crystal  space group  case  measured  functional  cell volume per atom [Å³/atom]
BaLaO₆SrTa  R3  -  -  MS1  15.8
cuprite (Cu₂O)  -  at a pressure of 2 GPa  Cu2O (Pn-3m) at ambient pressure: volume 12.97 Å³/atom (diffraction)  PET-OMAD-S (machine-learned potential)  12.4
ZrCu3S4  P-43m  -  -  SOGGA  20.1
tetragonal BaO₄W  -  (001)-plane biaxial strain: -1%  -  DFT-PBEsol  16.3